First-principles data

## Co₅Pd₃ (#6), -1% biaxial strain in the (100) plane
MEAM (force field) results
energy relative to the unstrained structure: 2.881 meV atom⁻¹
mean in-plane normal stress in the tension-positive convention: -3.714 GPa

## SnSi4C5 (R3m), -0.75% biaxial strain in the (10-10) plane
PET-MAD-S 1.6 (machine-learned potential) results
V/N: 11.3 A^3/atom

## InAlPAs (Pmm2)
GW (G0W0 from PBE) results
theoretical smallest direct gap: 1.824 eV

## full-Heusler MnRu₂Si
PET-OMat-S (machine-learned potential) results
V/N: 12.9 A^3/atom

## PtPb (P63/mmc), -1% biaxial strain in the (10-10) plane
PBEsol results
c: 5.411 Å
mass per unit volume: 15.44 g/cm³
avg. NN distance rNN: 2.764 Å
smallest first-neighbour distance of platinum: 2.705 Å
longest Pt bond length in the first coordination shell: 2.831 Å
strain perpendicular to the (101̄0) plane: 1.223 %
expt.: unstrained PtPb (P63/mmc): a = 4.26, c = 5.47 Å (powder X-ray diffraction)

## wurtzite Si₀.₅Ge₀.₅, -2% uniaxial strain along [1-100]
PET-MAD-S 1.6 (machine-learned potential) results
V/N: 21.2 A^3/atom

## 2H-copper gallium oxide (#194), -1% biaxial strain in the (0001) plane
PBE results
lattice parameter a: 2.991 Å
c: 11.62 Å
mass per unit volume: 6.097 g/cm³
avg. NN distance rNN: 1.908 Å
smallest first-neighbour distance of copper: 1.874 Å
longest Cu bond length in the first coordination shell: 1.874 Å
expt.: unstrained CuGaO2 (R-3m): density 6.034 g/cm³ (X-ray)

## FeB-type titanium monosilicide, +2% biaxial strain in the (100) plane
LDA results
V/N: 14.5 A^3/atom